Simulation summary

We ran r2SCAN on monoclinic Cu₄Mn₃O₈ (space group P2/m) and found that its ΔHf is -1.40 eV atom⁻¹.
When MgBe2Nb2S6 (space group Pm) is calculated with r2SCAN, the ΔHf is -1.33 eV atom⁻¹.
When GdH2Br (space group R-3m) is calculated with r2SCAN+rVV10, the ΔHf is -1.24 eV atom⁻¹.
We ran r2SCAN+rVV10 on IrO(OH) (space group R3m) and found that its ΔHf is -0.80 eV atom⁻¹.
We ran r2SCAN on orthorhombic ScTi₂CuB₄ (space group Pmm2) and found that its ΔHf is -0.78 eV atom⁻¹.
We ran r2SCAN+U on tetragonal NaNbO₃ (space group P4mm) and found that its ΔHf is -2.81 eV atom⁻¹. When NaNbO3 (orthorhombic perovskite, Pbcm) is measured, the formation enthalpy is -1299 kJ/mol (powder, 298 K, oxide melt solution calorimetry with thermochemical cycle).
We ran HSEsol on cubic CsSr₃GeCl₃ (space group Pm3̄m) and found that its ΔHf is -1.72 eV atom⁻¹.
We ran r2SCAN+rVV10 on tetragonal Li₂PbSiS₄ (space group I4̄2m) and found that its ΔHf is -1.10 eV atom⁻¹.
We ran r2SCAN on monoclinic CsKPtP₂ (space group Pc) and found that its ΔHf is -0.58 eV atom⁻¹.
When Lu3AuN (space group Pm-3m) is calculated with PBE, the ΔHf is -0.98 eV atom⁻¹.
When tetragonal Mn₃GaAs (space group P4/nmm) is calculated with PBE, the ΔHf is -0.12 eV atom⁻¹.
When orthorhombic Ba₃V₄O₁₂ (space group Cmm2) is calculated with r2SCAN+U, the ΔHf is -2.72 eV atom⁻¹.
We ran r2SCAN on rhombohedral Zr₂Re₃Fe (space group R3̄m) and found that its ΔHf is -0.37 eV atom⁻¹.
We ran HSE06 on cubic Rb₃ScF₆ (space group Fm3̄m) and found that its ΔHf is -3.40 eV atom⁻¹.
When orthorhombic Lu₂ZnHfO₆ (space group Pna2₁) is calculated with r2SCANh, the ΔHf is -3.41 eV atom⁻¹.
We ran vdW-DF-cx on rhombohedral Pb₄S₃I₂ (space group R3̄m) and found that its ΔHf is -0.58 eV atom⁻¹.
When tetragonal MnFeO₃ (space group I4/m) is calculated with r2SCAN, the ΔHf is -1.73 eV atom⁻¹.
We ran PBE on orthorhombic Na₃AlH₄I₂ (space group Cmc2₁) and found that its ΔHf is -0.56 eV atom⁻¹.
We ran r2SCAN+rVV10 on triclinic MoTcCl₇ (space group P1) and found that its ΔHf is -1.08 eV atom⁻¹.
When cubic Mg₃Ag₄Sn₅ (space group P4̄3m) is calculated with PBE, the ΔHf is -0.11 eV atom⁻¹.
When Re3S2Cl5 (space group I-4) is calculated with PBE, the ΔHf is -0.67 eV atom⁻¹.
We ran r2SCAN on orthorhombic Tl₂HgGeS₄ (space group Pmn2₁) and found that its ΔHf is -0.39 eV atom⁻¹.
We ran r2SCAN+rVV10 on cubic Gd₄Bi₃ (space group I4̄3d) and found that its ΔHf is -0.96 eV atom⁻¹.
We ran r2SCAN on rhombohedral CaEuTh₂P₄ (space group R3̄m) and found that its ΔHf is -1.66 eV atom⁻¹.
When beta-Cr₂N (space group P3̄1m) (non-spin-polarized) is calculated with r2SCAN, the ΔHf is -0.25 eV atom⁻¹. As measured, Cr2N (P-31m) has a formation enthalpy of -114 kJ/mol, or -0.394 eV/atom (298 K).
We ran r2SCAN on hexagonal Hf₂PtAl₃ (space group P6₃/mmc) and found that its ΔHf is -0.82 eV atom⁻¹.
When hexagonal SrAg₂In₃ (space group P6/mmm) is calculated with r2SCAN, the ΔHf is -0.31 eV atom⁻¹.
When orthorhombic LaAu₂Ge (space group Cmcm) is calculated with PBE, the ΔHf is -0.68 eV atom⁻¹.
When rhombohedral VO (space group R3̄) is calculated with r2SCAN, the ΔHf is -2.24 eV atom⁻¹. In the lab, VO (face-centred cubic, Fm-3m) shows a formation enthalpy of -431.8 kJ/mol (298 K).
When PtBr4 (space group P21/c) is calculated with r2SCAN+rVV10, the ΔHf is -0.31 eV atom⁻¹. Measurements on PtBr4 (Pbca) find a formation enthalpy of -158.9 kJ/mol (298.15 K).
We ran r2SCAN on orthorhombic Na₄CoO₄ (space group P2₁2₁2₁) and found that its ΔHf is -1.48 eV atom⁻¹.
When Na2NiRhO6 (space group C2/c) is calculated with r2SCAN+U, the ΔHf is -1.05 eV atom⁻¹.